- OsSi (P6₃/mmc), started as wurtzite: GGA-PBEsol V/N 17 Å3/atom; vs measured: OsSi (P213): volume 13.22 Å³/atom (diffraction)
- AuCuGa2O4 (P-6m2): HSEsol calculated smallest direct gap 2.837 eV
- wurtzite GaN (P6₃mc), -1% biaxial strain in the (0001) plane: GGA-PBE mean high-frequency relative permittivity 5.703, long-wavelength refractive index n∞ averaged over polarisation directions 2.388; vs measured: unstrained GaN (wurtzite, P63mc): electronic permittivity 5.4, refractive index 2.4 (at 555 nm, 300 K)
- NiAs-type CrSb, spins alternating (10-10) planes: GGA-PBEsol (remark: doubtful: it includes the strain energy of another functional's geometry) total energy with respect to the ferromagnetically initialized calculation 101.1 meV per Cr atom
- TaTi₇Si₈ (Pmmm): PET-OMAD-S (machine-learned potential) (remark: without LO-TO splitting) ω_max(Γ) 389 cm⁻¹
- ZrNiSn half-Heusler, +2% biaxial strain in the (001) plane: PET-MAD-S 1.6 (machine-learned potential) lowest zone-center optical phonon frequency (negative if imaginary) 178.6 cm⁻¹
- InGaTe2 (P-6m2), -0.8% biaxial strain in the (0001) plane: PET-OMAD-S+D3(BJ) (machine-learned potential) E(ε) − E(0) 0.934 meV atom⁻¹, average in-plane stress (σxx + σyy)/2 (tensile > 0) -0.630 GPa
- Pt5InAs (P4/mmm): LDA DOS within ~0.2 eV of EF 0.180 states/eV per atom
- GeSn₃O₄ (Cm): rev-vdW-DF2 ΔEf -1.3 eV per atom
- eta2-AlCu (C2/m), +1.6% biaxial strain in the (100) plane: r²SCAN DOS within ~0.2 eV of EF 0.204 states/eV per atom
- Sc6AlN7 (R-3m): GGA-PBE calculated density 4.236 g cm⁻³, mean nearest-neighbor separation 2.221 angstrom, length of lattice vector a 3.154 angstrom, c 53.90 angstrom, avg. NN distance at the Al site (6 neighbors) 2.145 angstrom
- GaAl2Sb3 (P3m1), +2.4% biaxial strain in the (10-10) plane: GGA-PBEsol c 10.90 angstrom, calculated density 4.507 g cm⁻³, mean nearest-neighbor separation 2.672 angstrom, smallest first-neighbour distance of antimony 2.666 angstrom, maximum first-shell Sb–neighbour separation r_max 2.717 angstrom, lattice strain perpendicular to the (101̄0) planes -1.534 %